Simulation summary

HSE predicts that Al at the Mg position (next to 4 Ir and 10 Mg) in Mg6Ir2Ag (space group P-3m1) (substitution level 1/24) has a substitution energy of -0.35 eV.
r²SCAN+SOC predicts that a (100) slab of ScTi2PtN (space group I4/mcm) (slab thickness = 5.7 Å) (remark: doubtful: it includes the strain energy of another functional's geometry) has a surface energy of 2.03 J/m2.
r²SCAN gives RuIrCo3 (space group Imm2) a density of states within about 0.2 eV of the Fermi level of 1.299 states/eV per atom, a spin polarisation near the Fermi level of -21.28 % and a largest spin moment on one atom of 1.844 μB.
r²SCAN predicts that chalcopyrite CuGaTe2 has a lattice constant a of 6.032 Å and a lattice constant c of 12.02 Å. Measurements on it find a = 6.013, c = 11.93 Å (chalcopyrite, 298 K).
HSE gives La3Sb (space group Pm-3m) a density of states within about 0.2 eV of the Fermi level of 1.028 states/eV per atom and a mean Fermi velocity of 4.704 10⁵ m/s.
PET-MAD-S 1.6 (machine-learned potential) gives MgY3Pd2CuAl2 (space group Amm2) a volume of 20.4 Å³/atom.
OFR2 predicts that a neutral Hf interstitial in HfNb5C4 (space group P-1) (30-atom supercell, referenced to the pure elements) (remark: doubtful: it includes the strain energy of another functional's geometry) has a formation energy of 4.37 eV.
GGA-PBEsol gives TaNb4Si3 (space group I4/mcm) a bulk modulus of 208 GPa.
RS-DDH gives Zr at the Cu position in CuBC4N4 (space group P-43m) (substitution level 1/4) a computed widest gap near the Fermi level of 2.753 eV, a net spin moment of the cell of 1 μB and a largest spin moment on one atom of 0.385 μB.
r²SCAN gives KHg2AlS4 (space group I222) a formation energy of -0.88 eV/atom.
MS-B86bl gives Mg substituting for Cr (4-fold site) in Cr23C6 (space group Fm-3m) (1 in 23) a density of states within about 0.4 eV of the Fermi level of 0.843 states/eV per atom.
vdW-DF3-opt2 predicts that a (100) slab of YZn2Ga2 (space group I4/mmm) (slab thickness = 12.1 Å) has a density of states within about 0.2 eV of the Fermi level of 0.379 states/eV per atom.
r²SCAN+D3(BJ) gives a neutral Ca-on-Mg antisite in CaMg2Cu2 (space group I4/mmm) (25-atom supercell, referenced to the pure elements) a formation energy of 0.45 eV.
r²SCAN predicts that ZnCdAs4 (space group F222) has a lattice constant a of 4.551 Å, a lattice constant b of 10.83 Å, a lattice constant c of 11.38 Å, a density of 5.650 g/cm³, a mean distance to the nearest neighbour of 2.501 Å and a mean distance from Cd to its 4 nearest neighbours of 2.738 Å.
HSE gives a (0001) slab of Nb3C2 (space group R-3c) (slab thickness = 10.0 Å) a work function of 4.77 eV.
LAK predicts that Sr at the Ca position in Ca2IrSn8 (space group P4/mmm) (substitution level 1/8) has a density of states within about 0.4 eV of the Fermi level of 0.354 states/eV per atom.
LAK gives Ta3Cd2 (space group I4/mmm) a computed band gap of 0.00 eV.
HSE gives a neutral As vacancy (site 1 of 2) in Y4As3Te (space group P63/mmc) (48-atom cell, from the pure elements) (remark: doubtful: it includes the strain energy of another functional's geometry) a formation energy of 4.04 eV.
r²SCAN+rVV10 gives γ-MnO2 (space group C2/m) (remark: not the ground state) a largest spin moment on one atom of 2.643 μB. As measured, MnO2 (rutile, P42/mnm) has an ordered moment of 2.34 μB (for Mn, neutron scattering).
HSE gives CaPtP (space group P6_3/mmc) (remark: doubtful: it includes the strain energy of another functional's geometry) a formation energy of -1.22 eV/atom.
HSE gives a neutral H interstitial in Pd2P (space group P31m) (27-atom cell) a density of states within about 0.4 eV of the Fermi level of 0.354 states/eV per atom.
r²SCAN gives a neutral vacant Ni site in SrMoNiP2 (space group I-4m2) (25-atom supercell, referenced to the pure elements) a formation energy of 1.49 eV.
GGA-PBEsol predicts that a neutral Te-on-S antisite in In2GeSTe2 (space group P3m1) (simulation box of 24 atoms) has a density of states within about 0.4 eV of the Fermi level of 0.403 states/eV per atom.
r²SCAN+rVV10 predicts that a (100) slab of Ru2Co3 (space group C2/m) (slab thickness = 3.6 Å) has a net magnetic moment of 2.01 μB/atom.
GGA-PBEsol predicts that La2Pd2Pt4Ga (space group C2) has a density of states within about 0.4 eV of the Fermi level of 0.363 states/eV per atom and an energy of mixing from La2Pt6Ga and La2Pd6Ga in the C2/m structure of -12.53 meV/atom.
GGA-PBEsol gives W (space group Im-3m) a density of states within about 0.4 eV of the Fermi level of 0.481 states/eV per atom, a shear modulus (Hill average) of 156.4 GPa, a Young's modulus (Hill average) of 404.3 GPa, an elastic constant C11 of 546.7 GPa, an elastic constant C12 of 213.0 GPa and an elastic constant C44 of 149.9 GPa. In the lab, W (Im-3m) shows a shear modulus of 151.4 GPa (single crystal, maximum over crystal directions), a Young's modulus of 411 GPa (bcc), a C11 of 523.3 GPa (single crystal, 298 K), a C12 of 203 GPa (cubic, single crystal, 298 K) and a C44 of 160.8 GPa (bcc, 298 K).
GGA-PBEsol gives the (110) surface of NiWO4 (space group P2/c) (7.1 Å film) (remark: not the ground state) a largest spin moment on one atom of 1.520 μB.
r²SCAN+rVV10 predicts that the (001) surface of Tl2CO3 (space group C2/m) (19.2 Å film) has a surface energy of 0.25 J/m2.
PBEsol+D3(BJ) gives Na6LaLuAs4 (space group C2/m) a hole mass (harmonic mean over directions) of 0.513 m_e.
HSE predicts that La4H11F (space group Cm) has a formation energy of -0.96 eV/atom.
HSE predicts that Zr at the La position in double perovskite NaLaFeWO6 (substitution level 1/4) has a density of states within about 0.4 eV of the Fermi level of 0.001 states/eV per atom, a net spin moment of the cell of 15 μB and a largest spin moment on one atom of 3.604 μB.
GGA-PBEsol predicts that a neutral N-on-Sc antisite in YScGa2N4 (space group P2/m) (simulation box of 32 atoms) has a computed widest gap near the Fermi level of 1.489 eV and a computed gap between filled and empty levels of 1.489 eV.